First-principles data

Task: estimate the DFT (LDA) result for an ultrathin sheet of ordered Zr0.5Ti0.5SnTe4.
Answer: density of states within about 0.2 eV of the Fermi level 0.485 states/eV per atom

Task: estimate the MACE-MPA-0 (machine-learned potential) result for NiPdSi2 in Pmn21, #31.
Answer: lowest optical phonon at the zone centre (negative if imaginary) 99.15 cm⁻¹

Q: What does DFT-r2SCAN give for AgCu2Co2 in R3m, #160?
A: The magnetic moment is 0.74 μB per atom.

Task: estimate the DFT-PBE result for MnNi2Ge2 in Cmcm, #63 (under biaxial strain of -3% in the (100) plane) (remark: doubtful).
Answer: calculated band gap 0.00 eV

Task: estimate the DFT-PBE result for ordered CdS0.625Se0.375 in P3m1, #156.
Answer: volume 27.5 Å³ per atom

Task: estimate the DFT-PBE result for Ir6Pt in R-3m, #166 (uniaxial strain ∥ [0001]: +1%, transverse dimensions constant).
Answer: mean distance to the nearest neighbour 2.732 Å, shortest distance from Pt to its first shell of neighbours 2.745 Å and longest distance from Pt to its first shell of neighbours 2.825 Å

Task: estimate the DFT-PBEsol result for CdHg2STe2 in P3m1.
Answer: lattice constant a 4.461 Å, lattice constant c 10.90 Å, density 7.081 g/cm³ and mean distance to the nearest neighbour 2.674 Å

Q: What does DFT-PBE give for GaN (gallium nitride)?
A: The volume is 11.8 Å³ per atom.
In experiments on GaN (P63mc), the volume is 11.52 Å³/atom (diffraction).

Task: estimate the SCAN result for WHf3O8 in C2/m, #12.
Answer: calculated band gap 0.00 eV

Task: estimate the DFT-PBEsol result for an ultrathin sheet of WTe2 (tungsten ditelluride).
Answer: mean in-plane Young's modulus of the sheet 91.05 N/m

Task: estimate the DFT (LDA) result for Ag11CuSn4 in Pmm2, #25 (under biaxial strain of -2.4% in the (001) plane) (remark: doubtful: the k-mesh, or the interpolation on it, may be too coarse).
Answer: density of states within about 0.4 eV of the Fermi level 0.270 states/eV per atom

Q: What does r²SCAN+rVV10 give for ScBi2TiO6 in R3, #146 (under biaxial strain of -1.5% in the (0001) plane) (remark: doubtful)?
A: The density of states within about 0.2 eV of the Fermi level is 0.294 states/eV per atom.

Q: What does DFT-PBEsol give for WMo2C3 in P-6m2, #187 (uniaxial strain ε = +1% along [1-100])?
A: The density of states within about 0.2 eV of the Fermi level is 0.198 states/eV per atom, the energy relative to the unstrained cell is 1.709 meV/atom and the uniaxial stress, positive in tension is 5.934 GPa.

Q: What does vdW-DF2 give for ZrTaNb4N6 in C2/m (remark: doubtful: it includes the strain energy of another functional's geometry)?
A: The formation energy is -1.17 eV per atom.

Q: What does DFT (LDA) give for AlGaMgO4 in R3m, #160?
A: The volume is 10.2 Å³ per atom.

Q: What does rSCAN give for ordered Ga0.5Al0.5As0.5Sb0.5 in R3m, #160?
A: The electron effective mass is 0.09 electron masses.

Q: What does HSE06@PBE give for Ge3Si3N8 in C2 (+1% uniaxial strain along [100])?
A: The calculated band gap is 4.18 eV.

Task: estimate the DFT-PBE result for Sb4P3Cl3 in Cm, #8.
Answer: formation energy -0.18 eV per atom

Task: estimate the rev-vdW-DF2 result for W2Mo2Se3Te5 in P3m1 (-2% uniaxial strain along [0001]).
Answer: volume 23.1 Å³ per atom

Q: What does DFT-PBEsol give for Ga2NP in P3m1, #156 (under biaxial strain of +1.5% in the (0001) plane)?
A: The strain normal to the (0001) plane is -0.791 %.

Q: What does DFT-PBE give for ordered Ta0.5Nb0.5MoP2 in Amm2, #38 (under biaxial strain of -1.5% in the (001) plane)?
A: The volume is 15.0 Å³ per atom.

Q: What does DFT-PBEsol give for MgTe in F-43m?
A: The density is 3.776 g/cm³, the mean distance to the nearest neighbour is 2.789 Å, the lattice constant a is 6.441 Å and the shortest distance from Mg to another atom is 2.789 Å.
In experiments on it, a = 6.42 Å (zincblende). In experiments on MgTe (wurtzite, P63mc), the density is 3.85 g/cm³.

Task: estimate the DFT-PBE result for ordered Ga0.5Al0.5P in P3m1, #156 (uniaxial strain ε = -1.5% along [11-20]).
Answer: mean transverse strain 0.335 %

Q: What does SevenNet-0 (machine-learned potential) give for Ti3VC4 in Pm-3m?
A: The volume is 9.9 Å³ per atom.